DFT results

Compound; Symmetry; System; Functional; Calculated E_gap [eV]; experiment
tetragonal Cl7 Nb1 Ta2; I4/mmm; -; HSE06; 1.21; -
rhombohedral Ga1 Mo1 O3; R-3; -; r2SCAN; 1.95; -
monoclinic Hg7 Pb5 Pd2 Rh4; Cm; -; r²SCAN+rVV10; 0.00; -
Lu3InO6; R3; -; HSE06; 5.00; -
dolomite calcium magnesium dicarbonate; -; start: r²SCAN; GW (G0W0@r²SCAN); 9.08; -
monoclinic Rh2 Te4 Zn1; C2/m; spin polarisation off; r2SCAN; 0.00; -
orthorhombic Al1 Lu3 O6; Cmc2_1; -; TASK; 6.09; -
cubic B3 Li1 N6 Sr4; Im-3m; -; r2SCAN; 2.59; -
Ag2WO4; Pbam; -; HSE06; 1.80; Ag2WO4 (β): optical gap 2.93 eV (powder, UV-vis diffuse reflectance)
monoclinic Hf3 Mg2 O13 Ta2; C2/m; -; PBE; 2.81; -
monoclinic Fe5 Ni1 O8; P2/m; -; r²SCAN+U; 0.60; -
trigonal Lu1 Rb1 Te2; P-3m1; -; HSE06; 2.07; -
Li2AuF5; I4/mcm; -; DD-r²SCANH with spin-orbit coupling; 6.75; -
thortveitite-type dimanganese diphosphate; -; -; HSE06; 5.33; -
tetragonal magnesium fluorozirconate; P4_2/m; -; HSE06; 8.49; -
monoclinic Fe1 Li2 O3; Cc; -; HSE06; 2.18; -
trigonal As1 Ca1 In2 P1; P-3m1; -; HSE06; 0.93; -
cubic lanthanum(III) hydride; -; -; HSE06; 0.26; optical gap 1.87 eV
tetragonal Ag2 Hg1 Po4 Si1; I-4; -; HSE06; 0.00; -
cubic Pt1 Rh1 Zn2; Fm-3m; -; PBE; 0.00; -
monoclinic Al1 Hf1 Li3 O5; Cm; -; r2SCAN; 4.24; -
γ-copper monoiodide; F-43m; -; DD-r²SCANH with spin-orbit coupling; 2.91; band gap 2.95 eV
cubic Th3P4-type trititanium tetranitride; -; -; r2SCAN; 0.52; Ti3N4 (phase not stated): optical gap 0.93 eV
γ-lithium orthophosphate; -; -; evGW0; 10.16; optical gap 8.16 eV (single crystal, 293 K, optical absorption edge at K = 100 cm-1)
rhombohedral F6 Hg2 Zn1; R-3; -; HSE06; 3.74; -
pyrite-type SiO2; Pa-3; -; PBE; 4.03; SiO2 (phase not stated): band gap 9.0 eV (300 K)
beta-BaZn2As2; I4/mmm; -; HSE06; 0.28; band gap 0.23 eV (tetragonal ThCr2Si2-type (beta), ceramic, four-probe dc conductivity)
LaY4N5; R-3m; -; DD-r²SCANH with spin-orbit coupling; 1.02; -
triclinic Fe1 Mn3 Se5; P1; -; HSE06; 0.21; -
Lu(OH)Br2; P-1; -; HSE06; 5.89; -
cubic Al1 Fe1 Ru1 Ta1; F-43m; -; HSE06; 1.18; -
NiVF8; P-1; -; r²SCAN+U; 1.50; -